{"compound": "LiNbO3-type TiZnO₃", "method": "PBEsol", "lattice constant a [Å]": 5.078, "lattice constant c [Å]": 13.73, "density [g/cm³]": 5.239, "mean distance to the nearest neighbour [Å]": 1.892, "experiment": "a = 5.095, c = 13.718 Å (powder X-ray diffraction); TiZnO3 (R-3): density = 5.16 g/cm³"}